Simulation summary

With PBE, we obtain for SnGe2S3 (I4/mmm) a calculated band gap of 0.0 eV.

With HSE06@PBE, we obtain for wurtzite SnC (P63mc) a calculated band gap of 1.7 eV.

With LDA, we obtain for ScInN2 (#12) a calculated band gap of 1.1 eV.

With r2SCAN, we obtain for In8N5P3 (#156) (biaxially strained by +3% in the (0001) plane) a calculated band gap of 0.0 eV.

Calculations on wurtzite AlP (P63mc) (at 3 GPa) with PBEsol+D3(BJ) yield a calculated band gap of 1.8 eV. In experiments on AlP (F-43m) at ambient pressure, the band gap is 2.5 eV.

With r2SCAN, we obtain for cubic GeTe a calculated band gap of 0.1 eV. In the lab, GeTe (amorphous) shows an optical gap of 0.7 eV (298 K, Tauc gap).

Calculations on HfTa2Nb4N7 (Cm) (+1% biaxial strain in the (001) plane) with PBE yield a calculated band gap of 0.0 eV.

With HSE06@PBE, we obtain for AgLi3H8N4 (#82) (biaxially strained by -3% in the (001) plane) a calculated band gap of 3.3 eV.